1. Na3Ag3Sb2 in R-3m, +1% uniaxial strain along [0001]: rev-vdW-DF2 cell volume per atom 26.3 A^3/atom
2. LuNi₂P₂ in P-3m1: DFT-r2SCAN theoretical band gap 0.00 eV
3. Sn₃Se₄Te₂ in C2/m: rVV10 N(E) within ~0.4 eV of E_F 0.416 states/eV per atom, shear modulus (VRH average) 9.88 GPa, Young's modulus (Voigt–Reuss–Hill average) 26.30 GPa, Γ-point frequency of the computational cell's topmost phonon branch 192.7 cm⁻¹, VRH Poisson's ratio 0.331
4. In₄Al₂NSbAs₄ in Pm, uniaxial strain ∥ [100]: +1.5%: PBE0-1/3 strain-induced change in total energy 1.587 meV per atom, tension-positive uniaxial stress 1.333 GPa
5. La₃Zn₂Ga in Cmmm: DFT-HSE06 theoretical band gap 0.00 eV
6. Sb2O5 in Fdd2, -1% biaxial strain in the (001) plane: DFT-r2SCAN strain-induced change in total energy 1.045 meV per atom, mean in-plane stress (negative in compression) -1.133 GPa
7. Re₂SSeTe₂ in P3m1: DFT-r2SCAN (remark: doubtful) spin polarisation in the vicinity of the Fermi level 48.31 %
8. TiMnCoSn in F-43m, +3% (001) biaxial strain: DFT-PBEsol (remark: without LO-TO splitting) maximum zone-center phonon frequency (no LO-TO splitting) 263 cm⁻¹
9. Sc₆Sn₂C in Fm-3m: LAK E_f -0.58 eV atom⁻¹
10. A15 Ti₃Ir, +2.4% (001) biaxial strain: SevenNet-l3i5 (machine-learned potential) softest optical mode frequency at q = 0 (negative if unstable) 81.70 cm⁻¹
11. CsRhTe₂ in R-3m: DFT-r2SCAN directionally averaged hole effective mass (harmonic mean) 0.741 mₑ
12. TmLa₂O₄I in P4/mmm: HSEsol largest atomic spin magnetic moment 1.974 μ_B
13. LiNb₃O₈ in C2/c: DFT-r2SCAN cell volume per atom 11.5 A^3/atom [measured: LiNb3O8 (P21/c): volume 11.39 Å³/atom (diffraction)]
14. CaMg₂P₂O₈ in P-3: DFT (LDA) (remark: doubtful: it includes the strain energy of another functional's geometry) E_f -3.04 eV atom⁻¹
15. InAl₂NP₂ in Imm2, (001) biaxial strain, ε_∥ = +3%, ε_⊥ = 0: PBE0-1/3 theoretical E_g^dir 2.723 eV
16. LiRuF₆ in P312, +3% (11-20) biaxial strain: DFT-PBEsol cell volume per atom 12.7 A^3/atom